First-principles data

Cu₂S, (001) surface slab, ~8 Å thick, outermost Cu replaced by Ag / PBEsol / theoretical band gap: 0.63 eV
GeTe, (112̄0) surface slab, ~13 Å thick, outermost Ge replaced by Pb / rev-vdW-DF2 / theoretical band gap: 0.45 eV
In2TeSe (R3m), sheet, 1 layer / r2SCAN+D3(BJ) / theoretical band gap: 1.58 eV
YIn₃, (111) surface slab, ~10 Å thick, outermost In replaced by Mg / PBEsol / theoretical band gap: 0.00 eV
Sc2S2Se (I-4m2), (100) surface, 7.6 Å film / HSE06+D3(BJ) / theoretical band gap: 1.33 eV
Na₃AsS₄ (I4̄3m) / HSE06@PBE / theoretical band gap: 2.52 eV
Al₅As₄Sb(100) surface (I4̄m2), 8.2 Å slab / HSE06 / theoretical band gap: 1.42 eV
hexagonal TaSi₂(0001) surface, 8.7 Å slab / PBEsol / theoretical band gap: 0.00 eV; vs experimental value: bulk TaSi2 (P6422): band gap 0 eV (a metal, no gap)